{"compound": "Sc3Zn2Ga", "space_group": "P4/mmm, tetragonal", "system": "neutral hydrogen interstitial defect, 24-atom cell", "method": "LDA", "density of states within about 0.4 eV of the Fermi energy [states/eV per atom]": 0.695}
{"compound": "Pd2P", "space_group": "Fm-3m, cubic", "system": "copper dopant on a palladium site, 1 in 16", "method": "SCAN+rVV10", "density of states within about 0.4 eV of the Fermi energy [states/eV per atom]": 0.601}
{"compound": "La6YSe8", "space_group": "I4/mmm, tetragonal", "system": "neutral lanthanum vacancy, 30-atom cell", "method": "PBEsol", "density of states within about 0.4 eV of the Fermi energy [states/eV per atom]": 0.423}
{"compound": "Ti6GeSi2", "space_group": "P31m, trigonal", "system": "manganese dopant on a titanium site (11-fold site), 1 in 18", "method": "HSE06", "remark": "doubtful: the cells may be in different spin or electronic states, so their differences needn't come from the stated change", "density of states within about 0.4 eV of the Fermi energy [states/eV per atom]": 0.417}
{"compound": "CuO", "space_group": "P42/mmc", "method": "HSE06", "density of states within about 0.4 eV of the Fermi energy [states/eV per atom]": 0.385, "Hill shear modulus [GPa]": 19.01, "Hill Young's modulus EH [GPa]": 54.82, "stiffness matrix element C11 [GPa]": 195.7, "stiffness matrix element C12 [GPa]": 108.4, "stiffness matrix element C13 [GPa]": 127.0, "measured": "CuO (C2/c): shear modulus 47 GPa (polycrystal, measured elastic data extrapolated to full density), Young's modulus 125 GPa (polycrystal, measured elastic data extrapolated to full density)"}
{"compound": "Sc8CS4", "space_group": "R-3m, rhombohedral", "method": "PBEsol", "density of states within about 0.4 eV of the Fermi energy [states/eV per atom]": 0.546, "Hill shear modulus [GPa]": 54.41, "Hill Young's modulus EH [GPa]": 135.5, "stiffness matrix element C11 [GPa]": 154.7, "stiffness matrix element C12 [GPa]": 54.62, "stiffness matrix element C13 [GPa]": 53.59}
{"compound": "V2GaC", "space_group": "P63/mmc, hexagonal", "system": "lithium dopant on a gallium site, 1 in 8", "method": "PBEsol", "density of states within about 0.4 eV of the Fermi energy [states/eV per atom]": 0.554}
{"compound": "Ta3B2", "space_group": "P4/mbm", "system": "V substituting for Ta (12-fold site), 1 in 18", "method": "PBEsol", "density of states within about 0.4 eV of the Fermi energy [states/eV per atom]": 0.292}